Crystal	Space group	System	Functional	Remark	Result	measured
Li3TaO4	I-43m	-	DFT-HSE06	-	computed direct gap Eg,dir 6.077 eV; median optical excitation energy 11.21 eV	Li3TaO4 (alloy, Fm-3m): smallest direct gap = 4.95 eV (diffuse reflectance)
NaS	Cmce	-	DFT-HSE06	-	computed energy band gap 2.90 eV	-
orthorhombic carbon tetraiodide	Fdd2, No. 43	-	r2SCAN+D3(BJ)	-	electron effective mass m* 0.59 mₑ	-
rhombohedral COTe	R3m, No. 160	-	rev-vdW-DF2	-	elastic modulus C33 32.92 GPa; elastic modulus C44 3.20 GPa; νH 0.152	-
RuPd3Co2Si3	Amm2	-	LAK	doubtful: it includes the strain energy of another functional's geometry	heat of formation -0.37 eV/atom	-
tetragonal Ba2P2O5	P4/mmm, No. 123	-	r2SCAN-L	-	cell volume per atom 13.9 Å³/atom	-
monoclinic Hf3Ti2S5Se5	Cm, No. 8	-	rev-vdW-DF2	doubtful: it includes the strain energy of another functional's geometry	heat of formation -1.42 eV/atom	-
tetragonal KNaAl2Ge2	P4mm, No. 99	at 2 GPa	PET-OMAD-S (machine-learned potential)	-	cell volume per atom 21.9 Å³/atom	-
V2CTe	P63/mmc	-	DFT (LDA)	-	heat of formation -0.34 eV/atom	-
trigonal RuCoAg2Al6	P3m1, No. 156	(10-10) in-plane biaxial strain of -1.2%	SevenNet-l3i5 (machine-learned potential)	-	total energy per atom referenced to zero strain 3.092 meV per atom; average in-plane stress (tensile positive) -2.597 GPa	-
tetragonal Nb6ON5	I4/mmm, No. 139	-	WC	-	computed energy band gap 0.00 eV	-
tetragonal Rb3TcO4	I-42m, No. 121	[100] axis strained uniaxially by -1%	mBJ	-	electron effective mass m* 3.20 mₑ	-
tetragonal La2Zn5Sn3	P-4m2, No. 115	-	DFT-PBEsol	-	computed energy band gap 0.00 eV	-
monoclinic Ta2IrNi8	C2/m, No. 12	(001) in-plane biaxial strain of +1.5%	DFT-HSE06	-	computed energy band gap 0.00 eV	-
NaTiS2	P-3m1	-	DFT-PBEsol	-	average DOS within approximately ±0.2 eV of the Fermi level 0.569 states/eV per atom; Fermi velocity averaged over the Fermi surface 3.332 10⁵ m/s; isotropic shear modulus μ (Hill approximation) 42.22 GPa; Hill-averaged Young's modulus 104.7 GPa; elastic modulus C11 130.3 GPa; elastic modulus C12 36.32 GPa	-
rhombohedral PtNiF2	R-3m, No. 166	-	rev-vdW-DF2	-	cell volume per atom 14.2 Å³/atom	-
trigonal Al6Te2Se3S	P3m1, No. 156	(0001) in-plane biaxial strain of +1%	PBEsol+D3	-	electron effective mass m* 0.44 mₑ	-
Sn2GeSi	R3m	-	DFT-PBEsol	-	heat of formation 0.12 eV/atom	-
Ag3CuS2	I41/a	-	PET-MAD-S 1.6 (machine-learned potential)	-	heat of formation -0.16 eV/atom	-
hexagonal SrLiP	P63/mmc, No. 194	-	optPBE-vdW	-	elastic modulus C33 73.28 GPa; elastic modulus C44 38.39 GPa; νH 0.176; longitudinal sound speed in the polycrystalline material 5.565 km s⁻¹; isotropic aggregate VS 3.488 km s⁻¹; elastic-constant Debye temperature TD 405.9 K	-
tetragonal AuAlTeSe	P4mm, No. 99	-	rVV10	-	computed energy band gap 0.00 eV	-
rhombohedral Mo3Pt2Cu3	R32, No. 155	-	MACE-MPA-0 (machine-learned potential)	-	cell volume per atom 14.6 Å³/atom	-
orthorhombic GeAsSe	Pnna, No. 52	-	rev-vdW-DF2	doubtful: the result may have an error that comes from the set-up or the analysis	direction-averaged hole mass mh (harmonic mean) 0.799 mₑ	-
KRbU2O6	Fm-3m	+1% uniaxial strain along [111]	DFT-PBEsol	-	magnetic moment per atom 0.20 μ_B/atom	-
MnTaNb	P3m1	-	DFT-HSE06	-	computed energy band gap 0.00 eV	-
cubic trimanganese silicide	Pm-3n, No. 223	same cell size and shape as Mo3Si	PBEsol+DMFT	-	max. long-lived d moment (PM state) 3.133 Bohr magnetons; maximum equal-time d-shell moment 3.403 Bohr magnetons	-
orthorhombic Co4CuAl3	Pmmm, No. 47	at 1.5 GPa	DFT-PBEsol	-	average DOS within approximately ±0.2 eV of the Fermi level 0.628 states/eV per atom; electron spin polarization in an energy window around EF -24.79 %; largest local spin magnetic moment μ_spin 0.473 Bohr magnetons	-
tetragonal Ta4CrMn3	P4/mmm, No. 123	-	PET-OMat-S (machine-learned potential)	-	B0 226 GPa	-
rhombohedral Na5H4F	R-3m, No. 166	(0001) in-plane biaxial strain of +0.5%	DFT-HSE06	-	a-axis length 3.387 Å; cell length c 41.24 Å; volumetric mass density 1.677 g/cc; average nearest-neighbor distance 2.387 Å; d_min(H–first shell) 2.397 Å; longest H–neighbour distance in the first coordination sphere 2.399 Å	-
cubic MgS2	Pa-3, No. 205	-	DFT-PBEsol	without LO-TO splitting	highest-frequency Γ mode without LO–TO splitting 490 cm^-1	-
orthorhombic zinc tin arsenide	Amm2, No. 38	-	DFT (LDA)	doubtful: it includes the strain energy of another functional's geometry	heat of formation -0.04 eV/atom	ZnSnAs2 (I-42d): formation enthalpy = -58.6 kJ/mol, or -0.152 eV/atom
rhombohedral Ag4Pb	R-3m, No. 166	-	DFT (LDA)	-	heat of formation 0.16 eV/atom	-